Calculated properties

MS-B86bl run on WIr2Co [Amm2] finished: formation energy = -0.28 eV per atom
DFT (PBEsol) run on Co2Al5 [P63/mmc], -0.8% biaxial strain in the (11-20) plane finished: volume = 13.3 Å³ per atom; vs measured: unstrained Co2Al5 (P63/mmc): volume 13.67 Å³/atom (diffraction)